Simulation summary

Q: What does HSE06@PBE give for GaBN2 (space group R3m)?
A: The calculated band gap E_g is 4.14 eV.

Q: What does PBE give for B substituting for Si (site 6 of 7) in Si7Ge6Sn (space group Cm) (1 in 21)?
A: The energy of substitution is 0.88 eV.

Q: What does PBE give for a lead atom occupying a lithium lattice site (site 1 of 2) in Li2TaNbO6 (space group R3) (sublattice concentration 1/8)?
A: The a is 5.338 Å, the c-axis length is 13.92 Å, the avg. dopant–NN distance (6 neighbors) is 2.528 Å and the atomic volume change ΔΩ/Ω_0 is 5.537 %.

Task: estimate the r2SCAN result for the (0001) surface of C40 VSi2 (space group P6422) (4.2 Å film).
Answer: work function φ 4.35 eV
As measured, VSi2 (P6222) has a work function of 3.2 eV (298 K).

Task: estimate the PBEsol result for a neutral Fe vacancy in FeCr2O4 (space group Fd-3m) (28-atom cell).
Answer: electronic density of states near the Fermi level (within about 0.4 eV) 0.391 states/eV per atom, spin polarization P close to the Fermi level 98.43 %, total magnetization of the cell 10 μ_B and largest local spin magnetic moment μ_spin 3.239 μ_B

Task: estimate the r2SCAN result for NiCuAl2(010) surface (space group Cm) (5.8 Å slab).
Answer: work function φ 4.17 eV

Q: What does MACE-MPA-0 (machine-learned potential) give for a neutral vacant selenium site in In2GaTe2Se (space group P3m1) (pure-element reservoirs, 24-atom supercell)?
A: The defect formation enthalpy ΔH_f is 1.31 eV.

Q: What does r2SCAN give for the (110) surface of CuP2 (space group P21/c) (10.6 Å film)?
A: The work function φ is 4.75 eV.

Task: estimate the PBE+D3(BJ) result for a neutral vacant sulfur site (site 2 of 3) in W3MoS3Se5 (space group P3m1) (36-atom host supercell).
Answer: average outward displacement of the defect's nearest neighbors -0.040 Å and maximum host-atom displacement 0.041 Å

Task: estimate the RPBE result for TiTaCo6 (space group P4/mmm).
Answer: electronic density of states near the Fermi level (within about 0.4 eV) 1.317 states/eV per atom

Q: What does PBEsol give for a zirconium atom occupying a tantalum lattice site in TiTaSi4 (space group F222) (16.7% Zr substitution)?
A: The a is 4.807 Å, the unit-cell parameter b is 8.267 Å, the c-axis length is 8.587 Å, the avg. dopant–NN distance (10 neighbors) is 2.717 Å and the atomic volume change ΔΩ/Ω_0 is 1.075 %.

Task: estimate the PBE result for a neutral titanium-on-chromium antisite defect in CrTiZrN3 (space group P3m1) (24-atom host supercell).
Answer: average outward displacement of the defect's nearest neighbors 0.021 Å and maximum host-atom displacement 0.052 Å

Q: What does revPBE give for a sheet of LaI2 (space group I4/mmm) (1 layer)?
A: The work function φ is 3.91 eV.

Q: What does HSE06@PBE give for a free-standing 2D crystal of GaTeCl (space group Pnnm) (2-layer slab)?
A: The calculated lowest direct band-gap energy E_dir is 3.056 eV.

Task: estimate the vdW-DF-C09 result for CuGaSSe (space group Cc) (biaxial ε_∥ = +0.75% on (001) ≡ {001}_tet).
Answer: calculated widest DOS gap near the Fermi level E_F 0.414 eV and calculated HOMO-LUMO gap 0.414 eV
Experimentally, unstrained CuGaSSe (I-42d) has an optical gap of 1.92 eV (temperature not clearly stated, probably 77 K, absorption).

Q: What does MACE-MPA-0 (machine-learned potential) give for HfTiSiGe(010) surface (space group Pm) (9.2 Å slab)?
A: The surface formation energy is 1.66 J m-2.

Q: What does r2SCAN give for hexagonal Na3Bi(0001) surface (space group P63/mmc) (19.2 Å slab) (remark: doubtful)?
A: The minimum interatomic distance is 3.109 Å.

Task: estimate the PBEsol result for As substituting for Te in a sheet of MoTe2 (4.17% As) (remark: doubtful).
Answer: calculated widest DOS gap near the Fermi level E_F 1.033 eV

Task: estimate the PBE result for P substituting for B in CrB (space group Cmcm) (1 in 12).
Answer: electronic density of states near the Fermi level (within about 0.4 eV) 0.681 states/eV per atom

Q: What does PW91 give for rock-salt HfN (space group Fm-3m)?
A: The electronic density of states near the Fermi level (within about 0.2 eV) is 0.312 states/eV per atom and the average v_F is 10.64 10⁵ m/s.

Task: estimate the PBE+D3 result for SrCu2O3(100) surface (space group Pmmn) (7.9 Å slab).
Answer: VBM depth below vacuum 4.27 eV

Task: estimate the PET-OMat-S (machine-learned potential) result for FeCo2Ni2(110) surface (space group I4/mmm) (7.0 Å slab).
Answer: surface formation energy 2.49 J m-2

Task: estimate the r2SCAN result for a lead atom occupying an indium lattice site in ScInAl2N4 (space group I-4) (sublattice concentration 1/4).
Answer: energy of substitution 2.57 eV

Task: estimate the PBE+D3(BJ) result for a neutral vacant magnesium site in hexagonal CsMgCl3 (space group P63/mmc) (30-atom host supercell) (remark: doubtful: the moment doesn't fit the electron count, so bands are partly filled on this k-mesh).
Answer: total magnetization of the cell 1.898 μ_B and largest local spin magnetic moment μ_spin 0.177 μ_B

Task: estimate the PBEsol result for body-centered cubic Au.
Answer: electronic density of states near the Fermi level (within about 0.2 eV) 0.295 states/eV per atom and average v_F 13.63 10⁵ m/s

Task: estimate the PBE+D3(BJ) result for a free-standing 2D crystal of YGaSe3 (space group P3m1) (1-layer slab) (remark: doubtful).
Answer: VBM depth below vacuum 6.53 eV

Q: What does PBEsol give for Rb3Cr2Cl9 (space group P63/mmc)?
A: The largest local spin magnetic moment μ_spin is 2.547 μ_B.

Task: estimate the PET-OMat-S (machine-learned potential) result for B1 ZrN.
Answer: compression modulus 239 GPa
When it is measured, the bulk modulus is 216 GPa (single crystal, from measured single-crystal elastic constants).

Task: estimate the r2SCAN result for ScGaAlInO6 (space group R3).
Answer: formation energy per atom -2.70 eV atom⁻¹

Q: What does r2SCAN give for Cr2In(110) surface (space group I4/mmm) (8.5 Å slab)?
A: The average nearest-neighbour interatomic distance is 2.335 Å, the z_max − z_min of the slab's atomic positions is 7.260 Å and the minimum interatomic distance is 2.099 Å.

Q: What does mBJ give for Na2Bi2S3O (space group Imm2)?
A: The hole effective mass (harmonic mean over directions) is 0.390 m₀.

Task: estimate the r2SCAN result for Sn2GeSi5C4 (space group Pm).
Answer: average Ge nearest-neighbor distance 2.097 Å and average Sn nearest-neighbor distance 2.425 Å